{"formula": "α-FeSi2", "case": "under biaxial strain of -2.4% in the (001) plane, other dimensions fixed", "xc": "LDA", "electronic density of states near the Fermi level (within about 0.2 eV) [states/eV per atom]": 0.355, "mean carrier speed at the Fermi energy [10⁵ m/s]": 2.803, "energy relative to the unstrained structure [meV atom⁻¹]": 21.77, "mean in-plane normal stress in the tension-positive convention [GPa]": -12.65}
{"formula": "Ca2Li3", "sg": "P-3m1", "xc": "r²SCAN+SOC", "electronic density of states near the Fermi level (within about 0.2 eV) [states/eV per atom]": 0.770}
{"formula": "Au2Tl2Se3S", "sg": "Amm2", "case": "+1.2% axial strain in the [010] direction", "xc": "AM05", "electronic density of states near the Fermi level (within about 0.2 eV) [states/eV per atom]": 0.079}
{"formula": "InPO2", "sg": "R-3m", "xc": "PBEsol", "electronic density of states near the Fermi level (within about 0.2 eV) [states/eV per atom]": 0.181, "mean carrier speed at the Fermi energy [10⁵ m/s]": 9.033, "Voigt–Reuss–Hill shear modulus [GPa]": 50.86, "Young's modulus E in the Hill approximation [GPa]": 135.0, "elastic stiffness c11 [GPa]": 168.7, "elastic stiffness c12 [GPa]": 86.84}
{"formula": "vanadium tungsten niobium carbide VWNbC3", "sg": "Imm2", "xc": "HISS+SOC", "remark": "doubtful: the run may have ended in a false, metastable or unconverged electronic or spin state", "electronic density of states near the Fermi level (within about 0.2 eV) [states/eV per atom]": 0.258}
{"formula": "TaW2MoAs4", "sg": "Amm2", "case": "on the lattice of TaW2MoP4", "xc": "HSE12s", "electronic density of states near the Fermi level (within about 0.2 eV) [states/eV per atom]": 0.269}
{"formula": "AuPt3", "sg": "Pmmm", "case": "on the lattice of RhPt3", "xc": "HSE06", "electronic density of states near the Fermi level (within about 0.2 eV) [states/eV per atom]": 0.891, "mean carrier speed at the Fermi energy [10⁵ m/s]": 4.443}
{"formula": "MgYInCu intermetallic", "sg": "F-43m", "case": "constrained to the MgYAgCu lattice", "xc": "HSE06", "electronic density of states near the Fermi level (within about 0.2 eV) [states/eV per atom]": 0.287, "mean carrier speed at the Fermi energy [10⁵ m/s]": 8.814}
{"formula": "TaRh4Al5", "sg": "P4/mmm", "case": "on the lattice of TaNi4Al5", "xc": "r²SCAN+rVV10", "electronic density of states near the Fermi level (within about 0.2 eV) [states/eV per atom]": 0.265}
{"formula": "PdNiRh4La2B2", "sg": "I4/mmm", "case": "uniaxial [001] strain of +3%, laterally clamped", "xc": "HSE06", "electronic density of states near the Fermi level (within about 0.2 eV) [states/eV per atom]": 0.138, "energy relative to the unstrained structure [meV atom⁻¹]": 10.78, "uniaxial normal stress (compression negative) [GPa]": 7.367}
{"formula": "ZnZr3Ti2 intermetallic", "sg": "P4/mmm", "xc": "PBEsol", "electronic density of states near the Fermi level (within about 0.2 eV) [states/eV per atom]": 1.303, "Voigt–Reuss–Hill shear modulus [GPa]": 32.31, "Young's modulus E in the Hill approximation [GPa]": 87.80, "elastic stiffness c11 [GPa]": 143.5, "elastic stiffness c12 [GPa]": 64.20, "elastic stiffness c13 [GPa]": 98.71}
{"formula": "calcium manganese phosphide CaMn2P2", "sg": "P-3m1", "case": "+1.5% axial strain in the [0001] direction", "xc": "LDA", "electronic density of states near the Fermi level (within about 0.2 eV) [states/eV per atom]": 0.733, "spin polarization ratio near the Fermi energy [%]": 12.54, "largest on-site spin moment [μ_B]": 1.979, "experiment": "unstrained CaMn2P2 (P-3m1): ordered moment 4.2 μB (single crystal, for Mn, 6 K, single-crystal neutron diffraction)"}